Calculated properties

GLLB-SC run on WSSe, nanosheet, uniaxial strain εxx = +2%, x ∥ shortest lattice vector (remark: doubtful) finished: direction-averaged hole mass mh (harmonic mean) = 0.393 m_0
rev-vdW-DF2 run on HfTiO4 in C2/m, -0.8% biaxial strain parallel to (001) finished: direction-averaged hole mass mh (harmonic mean) = 1.848 m_0
SCAN run on Na4Br3Cl in Pm-3m, -1% biaxial strain in the (001) plane finished: direction-averaged hole mass mh (harmonic mean) = 1.045 m_0, strain energy per atom = 0.949 meV/atom, ⟨σ∥⟩ (tension positive) = -0.571 GPa
DFT (PBEsol) run on B-Ta2O5 in C2/c, +4.5% [001]/[010] shear strain finished: direction-averaged hole mass mh (harmonic mean) = 4.063 m_0, strain energy per atom = 10.28 meV/atom, σ_shear = 6.031 GPa
DFT (PBEsol) run on Ti2Si3C5 in R3m finished: direction-averaged hole mass mh (harmonic mean) = 0.759 m_0
r2SCAN+D3(BJ) run on BaO in P4/nmm, lattice parameters set to PbO values finished: direction-averaged hole mass mh (harmonic mean) = 1.486 m_0
r2SCAN+D3(BJ) run on Li4TaBiNb2O12 in R3, +1.5% uniaxial strain along [0001] finished: direction-averaged hole mass mh (harmonic mean) = 2.126 m_0, strain energy per atom = 1.592 meV/atom, stress along the uniaxial loading direction (positive for tension) = 3.216 GPa
DFT (r2SCAN) run on SnGe4Te5 in Cm, +2.4% biaxial strain parallel to (001) (remark: doubtful: the k-points may have missed a band edge, or a crossing of bands) finished: direction-averaged hole mass mh (harmonic mean) = 0.112 m_0
TASK run on Zn6SeTe5 in P3m1 finished: direction-averaged hole mass mh (harmonic mean) = 0.291 m_0
DFT (PBE) run on InAl3P4 in P3m1 finished: direction-averaged hole mass mh (harmonic mean) = 0.365 m_0
LAK run on cubic SrZrO3 in Pm-3m (remark: doubtful) finished: direction-averaged hole mass mh (harmonic mean) = 1.307 m_0
DFT (r2SCAN) run on LiGaSiO4 in I212121, 3 GPa (remark: doubtful) finished: direction-averaged hole mass mh (harmonic mean) = 4.040 m_0
DFT (r2SCAN) run on scheelite-type LuVO4 finished: direction-averaged hole mass mh (harmonic mean) = 2.095 m_0
DFT (PBE) run on GdGaAl2O6 in R3 (remark: doubtful) finished: direction-averaged hole mass mh (harmonic mean) = 2.610 m_0
DFT (PBEsol) run on Cu2InAlSe4 in I-4 (remark: doubtful: the gap is so narrow that the bands may be inverted) finished: direction-averaged hole mass mh (harmonic mean) = 0.130 m_0
PBEsol+U run on NaY2FeO6 in R-3, [0001] axis strained uniaxially by +3% finished: direction-averaged hole mass mh (harmonic mean) = 3.148 m_0, largest atomic spin magnetic moment = 3.083 Bohr magnetons
TASK run on AlGa2N3 in Cc, [100] axis strained uniaxially by -0.5% finished: direction-averaged hole mass mh (harmonic mean) = 0.517 m_0
BLYP run on YScInN3 in Imm2 finished: direction-averaged hole mass mh (harmonic mean) = 0.536 m_0
r2SCAN+rVV10 run on α-SnS in Pnma finished: direction-averaged hole mass mh (harmonic mean) = 0.646 m_0 [measured: hole mass = 0.95 m_e (orthorhombic, density-of-states)]
DFT (PBE) run on NbVO5 in Cm, -3.6% biaxial strain in the (001) plane (remark: doubtful) finished: direction-averaged hole mass mh (harmonic mean) = 1.873 m_0
DFT (PBEsol) run on W3MoO12 in P4mm, 4 GPa (remark: doubtful) finished: direction-averaged hole mass mh (harmonic mean) = 1.619 m_0
rSCAN run on B3AlP3As in P3m1 (remark: doubtful: the gap is so narrow that the bands may be inverted) finished: direction-averaged hole mass mh (harmonic mean) = 0.380 m_0
rev-vdW-DF2 run on orthorhombic GeS in Pnma finished: direction-averaged hole mass mh (harmonic mean) = 0.526 m_0 [measured: hole mass = 1.59 m_e (orthorhombic layered, along b, 77 K, ARPES)]
PBE+U run on Pb2HfTiO6 in Fm-3m finished: direction-averaged hole mass mh (harmonic mean) = 0.744 m_0, Voigt–Reuss–Hill shear modulus = 78.98 GPa, modulus of elasticity (Hill average) = 204.3 GPa, elastic stiffness constant C11 = 289.9 GPa, elastic stiffness constant C12 = 101.8 GPa